Computed values

DFT (r2SCAN) run on BaSrCrWO6 in F-43m finished: ρ_calc = 7.45 g/cm³, energy relative to competing phases = 38 meV per atom, cohesive energy E_c = 6.02 eV/atom, density of states at the Fermi level = 0.17 per eV per atom
DFT (r2SCAN) run on Al4Mo3NaO27Re4 in Pmc21, (010) face finished: surface energy σ = 1.0 J/m^2
DFT (r2SCAN) run on DyNiSi in Pnma finished: line resistivity at 8 nm linewidth and 300 K (square cross-section, r2SCAN) = 40.7 μΩ-cm
DFT (r2SCAN) run on SrCaSnSi2 in Pnma finished: magnetization M = 0.0 μB/atom
hybrid DFT (HSE06) run on HfO6Ti2 in Pbcn finished: static dielectric constant κ = 43
DFT (r2SCAN) run on BeO8Si2Zn3 in R3, (3-1-21) face finished: surface energy σ = 1.2 J/m^2
DFT (r2SCAN) run on GaSbTe in Pnma finished: magnetization M = 0.0 μB/atom
DFT (r2SCAN) run on Co2Fe3NiSi2 in P-4m2 finished: incompressibility = 205 GPa
DFT (r2SCAN) run on MgCo2O4 (magnesium cobaltite) in R3m finished: phonon mean-free-path at a normalised accumulated thermal conductivity of 0.5 at 300 K (Peierls–Boltzmann equation, r²SCAN) = 131.1 nm, r2SCAN BTE 4ph share of heat-carrying phonon scattering at T = 300 K = 2.8 %, κ_lat/α_linear (r2SCAN, 300 K) = 4.45 MW/m
DFT (r2SCAN) run on MgZr2N3 in I41/amd finished: volume per atom = 12 Å³ per atom
HSE06+D3 run on Br4Ca3MgSeTe in R3m finished: volume per atom = 28 Å³ per atom
DFT (r2SCAN) run on Co4Sn6Te3S3 in R3 finished: volume per atom = 21 Å³ per atom
r2SCAN+rVV10 run on Cd2HgSe4Zn in P-42m finished: ρ_calc = 6.22 g/cm³, energy relative to competing phases = 17 meV per atom, cohesive energy E_c = 2.60 eV/atom
r2SCAN+rVV10 with the gap of HSE06, with independent particles run on ClFO2Sb2 in P-1 finished: Im(ñ) of the film at 193 nm = 1.20, film n at 193 nm = 2.27
HSE06+D3 run on MoS2Se2W in P-3m1 finished: calculated direct band gap = 1.68 eV, ρ_calc = 7.82 g/cm³, energy relative to competing phases = 10 meV per atom; vs expt.: MoS2Se2W (alloy, P63/mmc): optical gap 1.74 eV (nanostructure, UV-Vis absorbance)
DFT (r2SCAN) run on ScCo4In in F-43m finished: magnetization M = 1.1 μB/atom